DFT results

## hexagonal GaN (P6<sub>3</sub>/mmc), P = 3 GPa
LDA results
atomic volume: 13.5 Å³ per atom
experiment: GaN (P63mc) at ambient pressure: volume = 11.52 Å³/atom (diffraction)

## orthorhombic LaYAl<sub>2</sub>O<sub>6</sub> (Imm2), -3% axial strain in the [001] direction
PBEsol results
longest center-to-vertex distance in the Al coordination polyhedron: 1.939 angstrom
average strain perpendicular to the loading direction: 0.841 %